Relaxed structures from a DFT study of Ru on C's site in Si2CN4 (Aea2)

They can include metastable forms and reference structures, such as a clean host or a free molecule. Learned potentials proposed many of the starting structures, and made any amorphous part.

A periodic cell (C11N48RuSi24, charge -2), relaxed in r2SCAN with forces of up to 0.32 eV/Å left:
84
Lattice="10.9346 0 0 5.4673 -6.963 -7.2743 5.4673 6.963 -7.2743" pbc="T T T"
C 16.366 0.004 -14.375
Ru 11.414 -0.611 -13.845
C 19.079 -0.011 -11.902
N 18.872 1.177 -11.913
N 19.262 -1.199 -11.812
N 13.515 1.284 -11.805
C 13.911 0.159 -11.646
N 14.321 -0.966 -11.453
Si 7.598 -4.153 -9.758
Si 15.843 -2.798 -9.771
Si 13.119 -4.081 -9.745
Si 10.348 -2.849 -9.747
Si 11.453 2.817 -9.736
Si 16.869 2.84 -9.716
Si 8.694 4.122 -9.734
Si 14.185 4.198 -9.712
N 10.704 -1.204 -9.513
C 10.915 -0.017 -9.541
C 16.405 -0.004 -9.47
N 11.127 1.171 -9.495
N 16.461 1.204 -9.499
N 16.358 -1.209 -9.375
N 11.587 -3.774 -8.975
N 17.028 -3.819 -9.003
N 8.833 -3.198 -8.988
N 14.321 -3.111 -8.981
N 7.471 3.161 -8.988
N 12.961 3.206 -8.987
N 10.212 3.752 -8.993
N 15.689 3.839 -8.968
Si 5.91 -4.293 -7.326
Si 11.422 -4.134 -7.307
Si 8.657 -2.849 -7.312
Si 14.18 -2.806 -7.302
Si 7.645 2.8 -7.298
Si 13.134 2.861 -7.303
Si 10.361 4.128 -7.316
Si 15.952 4.293 -7.248
N 5.493 -5.896 -7.12
C 8.212 -0.02 -7.106
C 13.657 0.023 -7.063
N 8.163 1.183 -7.134
N 13.498 1.218 -7.063
N 10.753 5.772 -7.12
N 11.048 -5.762 -7.032
N 8.278 -1.224 -7.024
N 13.81 -1.174 -7.002
N 7.451 -3.82 -6.569
N 12.932 -3.761 -6.558
N 10.191 -3.176 -6.561
N 15.68 -3.201 -6.568
N 6.078 2.969 -6.593
N 11.601 3.196 -6.572
N 8.873 3.78 -6.568
N 14.342 3.833 -6.571
N 7.039 5.366 -5.732
Si 13.081 -4.151 -4.886
Si 7.632 -4.093 -4.886
Si 4.888 -2.834 -4.905
Si 10.364 -2.789 -4.888
Si 5.985 2.799 -4.883
Si 11.368 2.882 -4.888
Si 14.162 4.145 -4.897
Si 8.507 4.436 -4.949
N 5.214 -1.19 -4.669
N 10.789 -1.173 -4.669
C 10.909 0.03 -4.69
N 11.044 1.224 -4.667
C 5.48 -0.016 -4.604
N 5.757 1.152 -4.478
N 12.912 3.198 -4.155
N 10.147 3.828 -4.166
N 6.121 -3.753 -4.127
N 11.57 -3.772 -4.132
N 3.381 -3.207 -4.137
N 8.839 -3.091 -4.137
N 7.457 3.281 -4.112
N 4.706 3.697 -4.126
C 2.719 -0.01 -2.275
N 2.57 1.185 -2.289
N 2.91 -1.201 -2.239
N 8.301 -1.145 -2.174
C 8.184 0.057 -2.21
N 8.043 1.253 -2.201

A periodic cell (C11N48RuSi24), relaxed in r2SCAN with forces of up to 0.27 eV/Å left:
84
Lattice="10.9346 0 0 5.4673 -6.963 -7.2743 5.4673 6.963 -7.2743" pbc="T T T"
C 16.379 0.015 -14.352
Ru 10.555 -0.455 -13.631
N 11.724 -1.197 -12.778
N 19.741 -1.057 -12.417
C 19.263 0.048 -12.095
C 13.861 0.056 -11.801
N 18.838 1.131 -11.82
N 13.533 1.216 -11.783
N 14.22 -1.095 -11.75
Si 7.674 -4.104 -9.744
Si 13.131 -4.098 -9.736
Si 10.385 -2.823 -9.726
Si 15.888 -2.834 -9.714
Si 11.436 2.832 -9.732
Si 16.896 2.832 -9.697
Si 8.703 4.157 -9.725
Si 14.166 4.184 -9.712
N 10.722 -1.176 -9.565
N 16.335 -1.207 -9.481
C 10.889 0.017 -9.538
C 16.405 -0.002 -9.488
N 11.036 1.212 -9.466
N 16.486 1.205 -9.441
N 17.1 -3.815 -8.979
N 11.621 -3.75 -8.962
N 8.879 -3.158 -8.958
N 14.359 -3.163 -8.967
N 7.497 3.174 -8.974
N 12.957 3.175 -8.993
N 10.223 3.809 -8.979
N 15.701 3.854 -8.978
Si 5.948 -4.27 -7.318
Si 11.428 -4.128 -7.295
Si 14.199 -2.861 -7.284
Si 8.677 -2.833 -7.281
Si 7.672 2.825 -7.293
Si 13.09 2.759 -7.333
Si 10.389 4.163 -7.303
Si 15.845 4.187 -7.281
N 16.22 -5.839 -7.21
C 13.603 -0.066 -7.075
N 13.356 1.11 -7.129
N 11.014 -5.746 -7.046
N 8.253 -1.21 -7
N 13.837 -1.244 -6.964
C 8.182 -0.003 -7.046
N 8.115 1.204 -7.036
N 10.818 5.777 -7.047
N 7.491 -3.877 -6.556
N 15.71 -3.22 -6.55
N 6.137 3.137 -6.576
N 11.592 3.168 -6.561
N 14.344 3.642 -6.569
N 12.96 -3.833 -6.539
N 10.22 -3.144 -6.541
N 8.862 3.854 -6.545
Si 7.658 -4.146 -4.862
Si 13.084 -4.136 -4.856
Si 4.917 -2.831 -4.888
Si 10.374 -2.783 -4.863
Si 6.008 2.819 -4.885
Si 11.473 2.843 -4.877
Si 14.23 4.127 -4.944
Si 8.755 4.212 -4.857
N 5.227 -1.188 -4.624
N 10.764 -1.162 -4.604
C 5.483 -0.009 -4.642
C 11.023 0.016 -4.622
N 5.743 1.169 -4.601
N 11.307 1.187 -4.585
N 6.136 -3.781 -4.129
N 11.581 -3.779 -4.11
N 3.402 -3.216 -4.123
N 8.85 -3.119 -4.124
N 7.492 3.286 -4.123
N 12.944 3.373 -4.116
N 4.738 3.709 -4.11
N 10.229 3.72 -4.105
N 2.659 1.229 -2.375
C 2.747 0.027 -2.313
N 8.009 1.222 -2.278
N 2.848 -1.175 -2.216
C 8.167 0.031 -2.223
N 8.308 -1.165 -2.11

A periodic cell (C11N48RuSi24, atomic moments summing to 1.6 μB), relaxed in r2SCAN with forces of up to 0.21 eV/Å left:
84
Lattice="10.9346 0 0 5.4673 -6.963 -7.2743 5.4673 6.963 -7.2743" pbc="T T T"
C 16.366 0.014 -14.323
Ru 10.463 -0.064 -13.269
N 19.682 -1.114 -12.141
C 19.181 -0.001 -11.978
C 13.699 0.058 -11.866
N 13.85 -1.137 -11.81
N 18.754 1.102 -11.768
N 13.567 1.257 -11.845
Si 13.151 -4.152 -9.706
Si 7.67 -4.108 -9.706
Si 10.426 -2.845 -9.725
Si 15.861 -2.813 -9.695
Si 11.428 2.832 -9.728
Si 16.924 2.812 -9.71
Si 14.178 4.143 -9.691
Si 8.702 4.153 -9.72
C 10.925 -0.006 -9.552
N 10.817 -1.208 -9.536
C 16.416 -0.006 -9.465
N 11.019 1.198 -9.531
N 16.225 -1.193 -9.422
N 16.62 1.179 -9.447
N 11.634 -3.8 -8.953
N 8.908 -3.157 -8.962
N 7.489 3.203 -8.952
N 12.941 3.166 -8.971
N 15.678 3.715 -8.958
N 10.216 3.8 -8.96
N 17.093 -3.767 -8.949
N 14.352 -3.179 -8.947
Si 11.457 -4.148 -7.278
Si 6.003 -4.041 -7.253
Si 8.766 -2.777 -7.289
Si 14.167 -2.826 -7.276
Si 7.696 2.813 -7.287
Si 13.073 2.772 -7.304
Si 15.875 3.964 -7.275
Si 10.377 4.165 -7.285
C 13.51 -0.061 -7.067
C 8.33 0.044 -7.089
N 13.37 1.133 -7.082
N 8.287 1.248 -7.084
N 10.992 -5.747 -7.013
N 13.621 -1.258 -6.993
N 8.396 -1.156 -7.042
N 10.807 5.776 -7.017
N 5.524 5.492 -6.887
N 5.62 -5.58 -6.704
N 12.999 -3.881 -6.53
N 7.536 -3.704 -6.534
N 10.277 -3.129 -6.53
N 15.711 -3.029 -6.548
N 6.147 2.949 -6.543
N 11.585 3.183 -6.532
N 14.34 3.646 -6.54
N 8.85 3.862 -6.533
Si 7.666 -4.099 -4.866
Si 4.896 -2.807 -4.85
Si 14.249 4.093 -4.898
Si 13.082 -4.176 -4.844
Si 10.389 -2.769 -4.848
Si 6.041 2.739 -4.842
Si 11.452 2.866 -4.848
Si 8.717 4.202 -4.85
N 10.772 -1.147 -4.576
C 10.964 0.043 -4.588
N 5.141 -1.19 -4.463
C 5.462 -0.031 -4.493
N 11.164 1.232 -4.539
N 5.782 1.128 -4.444
N 11.589 -3.766 -4.106
N 6.145 -3.745 -4.118
N 3.402 -3.267 -4.107
N 8.868 -3.113 -4.106
N 7.523 3.206 -4.102
N 12.956 3.31 -4.096
N 4.789 3.692 -4.115
N 10.23 3.816 -4.103
N 2.856 -1.177 -2.253
C 2.719 0.022 -2.272
N 2.596 1.223 -2.26
C 8.224 -0.005 -2.163
N 8.083 1.192 -2.183
N 8.361 -1.201 -2.084

A periodic cell (C11N48RuSi24, charge +2), relaxed in r2SCAN with forces of up to 0.15 eV/Å left:
84
Lattice="10.9346 0 0 5.4673 -6.963 -7.2743 5.4673 6.963 -7.2743" pbc="T T T"
C 16.357 0.068 -14.247
N 19.428 -1.084 -12.121
C 19.242 0.099 -11.988
N 13.466 1.217 -11.865
C 13.621 0.023 -11.791
N 19.09 1.287 -11.819
N 13.766 -1.173 -11.686
Si 7.697 -3.994 -9.775
Si 13.09 -4.203 -9.676
Si 15.835 -2.88 -9.704
Si 10.407 -2.751 -9.704
Si 16.948 2.711 -9.732
Si 11.364 2.874 -9.675
Si 14.161 4.114 -9.657
Si 8.66 4.214 -9.674
N 10.767 -1.123 -9.468
C 16.528 -0.114 -9.453
N 16.828 1.054 -9.471
N 16.261 -1.287 -9.37
C 10.832 0.082 -9.447
N 10.886 1.286 -9.368
N 17.108 -3.857 -8.967
N 11.592 -3.746 -8.937
N 14.35 -3.272 -8.943
N 8.88 -3.106 -8.929
N 12.886 3.2 -8.939
N 7.448 3.263 -8.915
N 15.63 3.504 -8.947
N 10.179 3.935 -8.937
Ru 6.708 6.443 -7.642
N 6.212 -5.908 -7.262
Si 6.073 -4.116 -7.278
Si 11.431 -4.085 -7.255
Si 14.197 -2.868 -7.285
Si 13.002 2.748 -7.285
Si 7.684 2.817 -7.255
Si 15.783 3.749 -7.288
Si 8.738 -2.741 -7.243
Si 10.34 4.238 -7.237
N 5.479 5.408 -7.192
C 13.645 -0.056 -7.084
N 13.322 1.108 -7.083
N 8.287 1.272 -7.054
N 11.004 -5.697 -6.98
N 13.984 -1.213 -7.035
N 8.314 -1.136 -6.975
C 8.29 0.065 -7.043
N 10.755 5.832 -6.906
N 12.948 -3.752 -6.509
N 7.518 -3.715 -6.483
N 15.684 -3.355 -6.512
N 10.24 -3.092 -6.498
N 6.12 2.962 -6.487
N 11.512 3.18 -6.531
N 14.289 3.644 -6.524
N 8.772 3.944 -6.513
Si 4.91 -2.825 -4.863
Si 14.194 4.216 -4.903
Si 7.64 -4.106 -4.801
Si 13.117 -4.092 -4.838
Si 10.376 -2.77 -4.81
N 5.36 -1.209 -4.776
Si 5.953 2.756 -4.772
Si 11.426 2.856 -4.849
Si 8.658 4.179 -4.794
C 5.453 -0.02 -4.623
N 10.785 -1.16 -4.493
C 10.988 0.029 -4.541
N 11.228 1.213 -4.505
N 5.538 1.167 -4.409
N 6.102 -3.773 -4.076
N 11.585 -3.796 -4.099
N 8.849 -3.129 -4.069
N 3.359 -3.033 -4.083
N 7.476 3.143 -4.078
N 12.914 3.382 -4.122
N 4.749 3.812 -4.107
N 10.181 3.767 -4.099
N 2.794 1.3 -2.557
C 2.78 0.142 -2.322
C 8.231 -0.049 -2.095
N 7.904 1.11 -2.141
N 8.579 -1.206 -1.985
N 2.656 -1.048 -1.903

A periodic cell (C11N48RuSi24, charge -4), relaxed in r2SCAN with forces of up to 0.27 eV/Å left:
84
Lattice="10.9346 0 0 5.4673 -6.963 -7.2743 5.4673 6.963 -7.2743" pbc="T T T"
C 16.394 -0.027 -14.403
Ru 10.53 0.057 -12.572
C 19.583 0.108 -12.03
N 19.551 -1.198 -11.891
C 13.843 0.054 -11.773
N 18.649 0.989 -11.804
N 13.984 -1.15 -11.741
N 13.805 1.259 -11.723
C 10.902 -0.049 -10.494
N 11.002 1.152 -9.956
Si 10.442 -2.737 -9.814
N 10.904 -1.158 -9.782
Si 11.404 2.734 -9.81
Si 7.698 -4.132 -9.656
Si 13.117 -4.141 -9.715
Si 16.845 2.829 -9.658
Si 8.695 4.087 -9.717
Si 14.112 4.094 -9.745
Si 15.893 -2.88 -9.642
N 16.311 -1.238 -9.395
C 16.398 -0.026 -9.403
N 16.476 1.178 -9.321
N 11.619 -3.755 -8.963
N 8.923 -3.115 -8.978
N 12.913 3.104 -8.959
N 17.076 -3.907 -8.882
N 14.351 -3.211 -8.942
N 7.443 3.208 -8.938
N 10.187 3.688 -8.941
N 15.646 3.848 -8.936
Si 11.452 -4.156 -7.302
Si 14.139 -2.879 -7.262
Si 8.835 -2.681 -7.318
Si 13.087 2.768 -7.29
Si 7.629 2.909 -7.261
Si 10.39 4.108 -7.293
N 8.743 -0.997 -7.155
Si 15.81 4.305 -7.217
N 10.976 -5.786 -7.14
Si 6.064 -4.118 -7.113
N 13.603 -1.285 -7.055
C 13.499 -0.084 -7.07
C 8.418 0.156 -7.106
N 10.863 5.73 -7.097
N 13.386 1.114 -7.014
N 8.122 1.319 -6.987
N 5.215 5.865 -6.811
N 7.551 -3.43 -6.552
N 12.969 -3.911 -6.52
N 10.288 -3.172 -6.522
N 15.671 -3.091 -6.547
N 11.568 3.123 -6.505
N 6.106 3.161 -6.549
N 14.299 3.682 -6.525
N 8.86 3.888 -6.511
N 6.208 -5.386 -5.994
Si 7.454 -4.297 -5.024
Si 6.009 2.773 -4.891
Si 14.206 4.144 -4.864
Si 13.079 -4.337 -4.817
Si 10.337 -2.887 -4.818
Si 4.844 -2.786 -4.849
Si 11.464 2.793 -4.817
Si 8.742 4.192 -4.815
C 5.403 -0.004 -4.666
N 5.931 1.082 -4.664
N 10.766 -1.235 -4.567
N 4.869 -1.086 -4.627
C 10.942 -0.046 -4.588
N 11.127 1.151 -4.549
N 11.57 -3.833 -4.071
N 6.185 -3.479 -4.065
N 3.359 -3.28 -4.104
N 8.824 -3.207 -4.128
N 7.503 3.22 -4.112
N 12.946 3.202 -4.056
N 4.716 3.531 -4.108
N 10.238 3.737 -4.057
N 2.92 -1.212 -2.202
N 8.187 -1.227 -2.214
C 2.785 -0.012 -2.211
C 8.114 -0.026 -2.232
N 2.681 1.193 -2.187
N 8.021 1.184 -2.21

A periodic cell (C11N48RuSi24, charge -3, atomic moments summing to 0.8 μB), relaxed in r2SCAN with forces of up to 0.18 eV/Å left:
84
Lattice="10.9346 0 0 5.4673 -6.963 -7.2743 5.4673 6.963 -7.2743" pbc="T T T"
C 16.402 -0.037 -14.415
Ru 10.544 0.075 -12.582
C 19.571 0.097 -12.014
N 19.534 -1.197 -11.874
N 13.979 -1.126 -11.78
C 13.837 0.076 -11.839
N 18.678 1.008 -11.813
N 13.778 1.279 -11.817
C 10.869 -0.085 -10.458
N 11.017 1.157 -10.118
Si 10.43 -2.766 -9.798
Si 11.413 2.742 -9.821
Si 7.688 -4.149 -9.659
Si 13.127 -4.135 -9.718
N 10.858 -1.158 -9.736
Si 16.848 2.828 -9.66
Si 8.698 4.079 -9.716
Si 14.119 4.105 -9.727
Si 15.896 -2.871 -9.647
N 16.316 -1.232 -9.399
C 16.393 -0.021 -9.41
N 16.461 1.185 -9.336
N 11.624 -3.756 -8.963
N 8.917 -3.137 -8.975
N 12.918 3.091 -8.966
N 17.072 -3.905 -8.884
N 14.355 -3.202 -8.943
N 7.446 3.194 -8.94
N 10.188 3.651 -8.943
N 15.654 3.853 -8.923
Si 11.457 -4.165 -7.3
Si 14.141 -2.867 -7.266
Si 8.833 -2.704 -7.317
Si 13.084 2.765 -7.288
Si 7.638 2.891 -7.265
Si 10.392 4.099 -7.297
Si 15.813 4.261 -7.2
N 10.996 -5.796 -7.138
Si 6.043 -4.121 -7.124
N 8.703 -1.028 -7.138
C 13.508 -0.077 -7.062
C 8.393 0.131 -7.094
N 10.864 5.72 -7.12
N 13.594 -1.279 -7.05
N 13.408 1.123 -7.005
N 8.116 1.298 -6.985
N 5.268 5.806 -6.695
N 7.552 -3.486 -6.558
N 15.68 -3.067 -6.552
N 12.976 -3.906 -6.523
N 10.288 -3.183 -6.519
N 11.569 3.118 -6.507
N 6.114 3.154 -6.549
N 14.287 3.705 -6.528
N 8.863 3.876 -6.517
N 6.085 -5.4 -6.013
Si 7.507 -4.208 -4.983
Si 4.847 -2.766 -4.855
Si 6.018 2.782 -4.883
Si 14.199 4.141 -4.857
Si 13.087 -4.316 -4.822
Si 10.353 -2.875 -4.821
Si 11.46 2.795 -4.817
Si 8.747 4.204 -4.826
N 10.762 -1.228 -4.57
N 4.878 -1.074 -4.612
C 5.404 0.011 -4.646
C 10.936 -0.038 -4.585
N 5.923 1.101 -4.633
N 11.118 1.158 -4.54
N 11.579 -3.825 -4.071
N 6.195 -3.459 -4.067
N 3.372 -3.278 -4.105
N 8.833 -3.191 -4.118
N 7.507 3.242 -4.11
N 12.949 3.196 -4.058
N 4.725 3.558 -4.111
N 10.24 3.754 -4.064
N 2.931 -1.224 -2.183
N 8.198 -1.223 -2.173
C 2.784 -0.025 -2.202
C 8.124 -0.021 -2.219
N 2.666 1.178 -2.183
N 8.036 1.188 -2.219

A periodic cell (C11N48RuSi24, charge -1, atomic moments summing to 0.8 μB), relaxed in r2SCAN with forces of up to 0.20 eV/Å left:
84
Lattice="10.9346 0 0 5.4673 -6.963 -7.2743 5.4673 6.963 -7.2743" pbc="T T T"
C 16.367 0.012 -14.35
Ru 10.358 -0.026 -13.275
C 19.537 0.143 -12.279
N 19.784 -1.131 -12.075
C 13.698 0.068 -11.881
N 13.551 1.265 -11.86
N 13.87 -1.125 -11.827
N 18.691 1 -11.841
Si 7.675 -4.118 -9.71
Si 13.161 -4.142 -9.708
Si 10.426 -2.856 -9.736
Si 15.878 -2.821 -9.7
Si 11.433 2.827 -9.737
Si 16.921 2.792 -9.716
Si 8.694 4.124 -9.737
Si 14.188 4.141 -9.692
C 10.932 -0.017 -9.572
N 11.053 1.185 -9.556
N 10.817 -1.218 -9.526
C 16.428 -0.014 -9.456
N 16.274 -1.208 -9.445
N 16.572 1.177 -9.381
N 11.646 -3.793 -8.954
N 8.915 -3.175 -8.953
N 7.486 3.186 -8.954
N 12.942 3.171 -8.97
N 15.679 3.71 -8.96
N 10.21 3.777 -8.963
N 17.097 -3.78 -8.937
N 14.366 -3.173 -8.95
Si 11.477 -4.154 -7.281
Si 8.786 -2.776 -7.286
Si 14.161 -2.821 -7.274
Si 7.686 2.825 -7.287
Si 13.078 2.781 -7.297
Si 15.855 3.991 -7.271
Si 10.377 4.162 -7.293
Si 5.996 -4.012 -7.232
N 10.973 -5.749 -7.056
C 13.48 -0.06 -7.091
C 8.341 0.053 -7.085
N 13.364 1.136 -7.085
N 8.265 1.254 -7.068
N 10.809 5.773 -7.052
N 13.56 -1.261 -7.041
N 8.443 -1.146 -7.042
N 5.435 5.546 -6.946
N 5.544 -5.51 -6.632
N 15.719 -2.953 -6.554
N 13.009 -3.882 -6.541
N 7.538 -3.675 -6.53
N 10.292 -3.14 -6.528
N 6.147 2.989 -6.54
N 11.578 3.177 -6.536
N 14.337 3.635 -6.531
N 8.851 3.865 -6.535
Si 13.108 -4.303 -4.859
Si 7.67 -4.081 -4.867
Si 8.726 4.205 -4.852
Si 14.257 4.16 -4.888
Si 4.876 -2.8 -4.843
Si 10.423 -2.796 -4.842
Si 6.044 2.742 -4.844
Si 11.47 2.863 -4.848
N 10.807 -1.166 -4.575
C 10.982 0.028 -4.594
N 11.165 1.221 -4.555
C 5.475 -0.039 -4.501
N 5.87 1.097 -4.509
N 5.087 -1.177 -4.418
N 11.607 -3.804 -4.11
N 6.157 -3.71 -4.117
N 3.4 -3.301 -4.113
N 8.886 -3.116 -4.108
N 7.529 3.219 -4.103
N 12.965 3.297 -4.095
N 4.781 3.632 -4.098
N 10.233 3.801 -4.105
N 2.849 -1.198 -2.263
C 2.714 0.001 -2.281
N 2.593 1.203 -2.268
C 8.232 0 -2.179
N 8.091 1.197 -2.203
N 8.365 -1.197 -2.109

A periodic cell (C11N48RuSi24, charge +1, atomic moments summing to 0.8 μB), relaxed in r2SCAN with forces of up to 0.17 eV/Å left:
84
Lattice="10.9346 0 0 5.4673 -6.963 -7.2743 5.4673 6.963 -7.2743" pbc="T T T"
C 16.371 0.013 -14.306
Ru 10.426 -0.065 -13.428
N 19.764 -1.047 -12.187
C 19.189 0.037 -11.965
C 13.681 0.029 -11.878
N 13.552 1.229 -11.875
N 13.809 -1.169 -11.815
N 18.801 1.15 -11.798
Si 13.15 -4.175 -9.707
Si 7.688 -4.086 -9.721
Si 10.442 -2.834 -9.718
Si 15.853 -2.825 -9.709
Si 11.422 2.822 -9.727
Si 16.943 2.79 -9.733
Si 14.176 4.128 -9.698
Si 8.705 4.18 -9.714
N 10.845 -1.207 -9.514
C 10.931 -0.003 -9.521
C 16.434 -0.028 -9.486
N 16.683 1.148 -9.507
N 10.999 1.201 -9.493
N 16.206 -1.208 -9.409
N 11.635 -3.812 -8.952
N 17.099 -3.77 -8.955
N 8.914 -3.138 -8.964
N 7.493 3.211 -8.961
N 12.937 3.164 -8.977
N 15.671 3.648 -8.97
N 10.221 3.813 -8.969
N 14.355 -3.202 -8.949
Si 11.454 -4.153 -7.275
Si 6.024 -3.995 -7.267
Si 8.769 -2.777 -7.289
Si 14.169 -2.819 -7.286
Si 7.716 2.804 -7.301
Si 13.069 2.768 -7.311
Si 15.866 3.866 -7.304
Si 10.384 4.17 -7.29
C 13.545 -0.052 -7.076
C 8.303 0.027 -7.08
N 13.437 1.145 -7.097
N 8.271 1.231 -7.1
N 11.001 -5.749 -6.985
N 13.634 -1.252 -6.994
N 8.35 -1.174 -7.004
N 5.41 5.487 -6.956
N 10.813 5.775 -7.002
N 5.591 -5.617 -6.837
N 13.003 -3.869 -6.54
N 7.542 -3.733 -6.534
N 10.278 -3.122 -6.534
N 15.714 -3.048 -6.546
N 6.168 2.97 -6.536
N 11.587 3.176 -6.539
N 14.346 3.656 -6.544
N 8.857 3.851 -6.538
Si 7.672 -4.119 -4.859
Si 13.081 -4.111 -4.856
Si 10.383 -2.75 -4.854
Si 11.476 2.872 -4.852
Si 14.266 4.127 -4.903
Si 8.718 4.176 -4.853
Si 4.91 -2.807 -4.846
Si 6.036 2.744 -4.831
N 10.742 -1.126 -4.577
C 10.997 0.053 -4.583
C 5.463 -0.033 -4.498
N 5.69 1.147 -4.467
N 11.267 1.229 -4.527
N 5.233 -1.212 -4.448
N 6.13 -3.801 -4.136
N 11.592 -3.743 -4.114
N 3.403 -3.227 -4.109
N 8.864 -3.121 -4.112
N 7.53 3.171 -4.107
N 12.965 3.379 -4.097
N 4.804 3.736 -4.12
N 10.233 3.799 -4.112
C 2.742 0.047 -2.293
N 2.638 1.249 -2.322
N 2.851 -1.154 -2.228
C 8.242 -0.026 -2.152
N 8.068 1.165 -2.189
N 8.424 -1.216 -2.044

A periodic cell (C11N48RuSi24, charge +2), relaxed in r2SCAN with forces of up to 0.15 eV/Å left:
84
Lattice="10.9346 0 0 5.4673 -6.963 -7.2743 5.4673 6.963 -7.2743" pbc="T T T"
C 16.37 0.013 -14.334
N 19.316 -1.237 -12.062
C 19.132 -0.05 -11.953
N 13.766 -1.151 -11.867
C 13.711 0.053 -11.833
N 18.95 1.136 -11.816
N 13.658 1.259 -11.735
Si 7.696 -4.134 -9.706
Si 13.089 -4.07 -9.695
Si 10.388 -2.758 -9.704
Si 15.856 -2.798 -9.706
Si 16.988 2.778 -9.686
Si 11.485 2.867 -9.681
Si 8.735 4.141 -9.695
Si 14.274 4.202 -9.648
N 10.668 -1.109 -9.519
C 10.943 0.064 -9.468
N 16.083 -1.163 -9.381
C 16.318 0.017 -9.389
N 11.217 1.236 -9.363
N 16.531 1.204 -9.319
N 17.129 -3.698 -8.96
N 11.623 -3.68 -8.924
N 14.387 -3.292 -8.92
N 8.898 -3.172 -8.937
N 7.552 3.135 -8.933
N 12.994 3.332 -8.924
N 10.259 3.832 -8.947
N 15.797 3.813 -8.898
N 16.541 -5.86 -7.484
Si 6.025 -4.111 -7.316
Si 11.432 -4.131 -7.267
Si 8.725 -2.84 -7.257
Si 7.764 2.74 -7.27
Si 13.076 2.744 -7.291
Si 10.404 4.169 -7.262
Si 14.184 -2.895 -7.25
N 13.393 1.095 -7.209
Si 15.866 3.8 -7.182
N 10.995 -5.749 -7.116
C 13.634 -0.082 -7.124
N 13.874 -1.26 -7.005
C 8.253 -0.051 -7.021
N 8.272 1.156 -7.03
N 10.82 5.776 -6.961
N 8.24 -1.255 -6.946
N 5.294 5.493 -6.66
N 7.521 -3.869 -6.513
N 12.96 -3.85 -6.509
N 15.698 -3.314 -6.503
N 10.238 -3.158 -6.489
N 6.213 2.961 -6.49
N 11.598 3.152 -6.518
N 14.36 3.56 -6.486
N 8.879 3.816 -6.519
Si 14.204 4.083 -4.851
Si 8.725 4.197 -4.85
Si 13.129 -4.198 -4.829
Si 7.702 -4.125 -4.803
Si 4.93 -2.873 -4.841
Si 10.435 -2.782 -4.827
Si 6.018 2.74 -4.777
Si 11.442 2.834 -4.833
N 5.292 -1.234 -4.683
N 10.91 -1.183 -4.561
C 5.479 -0.05 -4.586
C 10.964 0.024 -4.575
N 11.013 1.228 -4.489
N 5.675 1.133 -4.425
N 6.174 -3.789 -4.084
N 11.612 -3.812 -4.078
N 3.421 -3.223 -4.09
N 8.887 -3.048 -4.056
N 7.527 3.195 -4.088
N 12.971 3.166 -4.096
N 4.788 3.753 -4.095
N 10.247 3.847 -4.106
N 2.815 -1.205 -2.182
C 2.711 -0.001 -2.203
N 2.557 1.195 -2.152
N 7.786 1.151 -2.215
C 8.285 0.09 -2.1
N 8.928 -0.984 -1.917
Ru 10.619 -0.447 -0.732

A periodic cell (C11N48RuSi24, charge +1, atomic moments summing to 0.8 μB), relaxed in r2SCAN with forces of up to 0.21 eV/Å left:
84
Lattice="10.9346 0 0 5.4673 -6.963 -7.2743 5.4673 6.963 -7.2743" pbc="T T T"
C 16.379 0.002 -14.343
N 19.264 -1.252 -12.008
N 13.769 -1.147 -11.892
C 19.129 -0.055 -11.947
C 13.691 0.056 -11.869
N 18.989 1.14 -11.839
N 13.622 1.261 -11.78
Si 7.681 -4.11 -9.714
Si 13.089 -4.126 -9.722
Si 10.398 -2.774 -9.728
Si 15.836 -2.8 -9.719
Si 16.99 2.751 -9.711
Si 11.466 2.868 -9.714
Si 8.727 4.166 -9.712
Si 14.273 4.166 -9.664
N 10.715 -1.133 -9.517
C 10.94 0.052 -9.498
N 15.947 -1.152 -9.407
C 16.349 -0.017 -9.437
N 16.735 1.122 -9.397
N 11.167 1.235 -9.421
N 17.135 -3.635 -8.968
N 8.906 -3.159 -8.956
N 7.535 3.183 -8.951
N 10.246 3.825 -8.963
N 11.619 -3.721 -8.95
N 14.379 -3.337 -8.94
N 12.965 3.316 -8.948
N 15.741 3.658 -8.928
N 5.629 -5.737 -7.321
Si 11.44 -4.145 -7.285
Si 6.024 -4.044 -7.319
Si 14.172 -2.897 -7.281
Si 8.747 -2.813 -7.276
Si 13.076 2.746 -7.311
Si 7.741 2.77 -7.292
Si 10.399 4.159 -7.278
C 13.579 -0.092 -7.176
N 13.382 1.094 -7.248
Si 15.866 3.832 -7.228
N 10.991 -5.759 -7.102
N 13.763 -1.279 -7.07
C 8.296 -0.01 -7.062
N 8.301 1.195 -7.079
N 8.303 -1.214 -6.981
N 10.839 5.763 -6.987
N 5.221 5.483 -6.721
N 12.968 -3.869 -6.529
N 7.526 -3.794 -6.528
N 10.255 -3.159 -6.513
N 15.695 -3.212 -6.525
N 6.194 2.949 -6.522
N 11.591 3.14 -6.538
N 14.354 3.556 -6.505
N 8.87 3.832 -6.538
Si 4.915 -2.837 -4.855
Si 14.197 4.08 -4.875
Si 8.72 4.197 -4.869
Si 13.136 -4.203 -4.847
Si 7.692 -4.109 -4.834
Si 10.432 -2.795 -4.842
Si 6.013 2.755 -4.816
Si 11.439 2.826 -4.85
N 5.281 -1.209 -4.635
N 10.906 -1.191 -4.593
C 5.462 -0.023 -4.563
C 10.961 0.014 -4.59
N 11.011 1.219 -4.502
N 5.652 1.161 -4.42
N 6.16 -3.773 -4.117
N 11.613 -3.828 -4.106
N 3.407 -3.201 -4.108
N 8.883 -3.06 -4.081
N 7.523 3.194 -4.11
N 12.966 3.154 -4.114
N 4.785 3.761 -4.119
N 10.241 3.84 -4.122
N 7.783 1.104 -2.278
N 2.873 -1.168 -2.201
C 2.71 0.027 -2.201
C 8.274 0.033 -2.153
N 2.525 1.219 -2.139
N 8.896 -1.039 -1.949
Ru 10.491 -0.254 -0.609
